DFT results

tetragonal RhScLaSi2(1 0 0) slab [I-4m2, #119], 6.2 Å thick film
functional: hybrid DFT (HSE06)
computed electronic band gap: 0.00 eV

monoclinic Al5P3As2 [C2, #5]
functional: DFT (LDA)
computed electronic band gap: 1.38 eV

monoclinic Sn5SiN8 [Pm, #6]
functional: CAM-B3LYP
computed electronic band gap: 4.90 eV

orthorhombic BiMg2SbN4 [Pmn2_1, #31]
functional: B3LYP
computed electronic band gap: 2.09 eV

rhombohedral Al4PtSi(10-10) slab [R-3m, #166], 3.7 Å thick film
functional: hybrid DFT (HSE06)
computed electronic band gap: 0.00 eV

CaCl2-type platinum dioxide
functional: TASK
computed electronic band gap: 0.86 eV
expt.: PtO2 (P-3m1): band gap = 1.8 eV (nanostructure, quoted from Jin et al.)

orthorhombic CuIrZr [Cmcm, #63]
functional: HSE03
computed electronic band gap: 0.00 eV

tetragonal Sn5AuP4(1 0 0) slab [I4/mmm, #139], 7.8 Å thick film
functional: HSEsol
computed electronic band gap: 0.00 eV

tetragonal In2Zr [I4_1/amd, #141]
functional: hybrid DFT (HSE06)
computed electronic band gap: 0.00 eV

orthorhombic ZnCdMgS3 [Imm2, #44]
functional: LDA+U
computed electronic band gap: 1.81 eV

cubic vanadium (V) [Im-3m, #229], (10-11) surface plane, 10.2 Å thick film
functional: HISS
computed electronic band gap: 0.00 eV
expt.: bulk V (Im-3m): band gap = 0 eV (a metal, no gap)

orthorhombic Al5AsSe4 [Immm, #71]
functional: hybrid DFT (HSE06)
computed electronic band gap: 0.00 eV